Calculated properties

monoclinic Cd<sub>3</sub>I<sub>4</sub>Se<sub>2</sub>Te (#6); HSE; calculated least direct gap: 1.68 eV; density: 4.02 g/cm³; energy above competing phases: 30 meV/atom
YNi (I41/amd); r²SCAN; shear modulus: 22 GPa; Young's modulus: 61 GPa
orthorhombic B<sub>2</sub>Cr<sub>3</sub>Mn (#42); r²SCAN; volume: 9.3 Å³/atom
monoclinic Cl<sub>2</sub>Zr (#10); r²SCAN+D4; volume: 25.2 Å³/atom [experiment: Cl2Zr (R3m): volume = 21.33 Å³/atom (diffraction)]
Zn5Te4S (I-4m2); r²SCAN+rVV10; formation energy: -0.59 eV/atom
tetragonal B<sub>2</sub>CPrRh<sub>6</sub> (#139); r²SCAN+rVV10 (remark: 4f levels left out); calculated band gap: 0.00 eV
monoclinic F<sub>5</sub>MnMo (#15); a study of an altermagnet's splitting in HSE06 (with r²SCAN+U's k-mesh correction); mean altermagnetic splitting in HSE06: 0.018 eV
tetragonal Cl<sub>4</sub>CoCs (#88); r²SCANh; band gap by r2SCANh: 1.86 eV; excess of the least direct gap over the band gap by r2SCANh: 0.03 eV
cubic EuIrP (#198); r²SCAN; calculated band gap: 0.00 eV
CrSCl (Imma); r²SCAN+rVV10; density: 3.34 g/cm³; energy above competing phases: 279 meV/atom; cohesive energy: 3.73 eV/atom
orthorhombic IrSi<sub>5</sub>Sr<sub>2</sub> (#38); r²SCAN; volume: 19.9 Å³/atom
hexagonal As<sub>3</sub>Cs<sub>2</sub>Mo<sub>3</sub> (#187); r²SCAN+rVV10; volume: 27.8 Å³/atom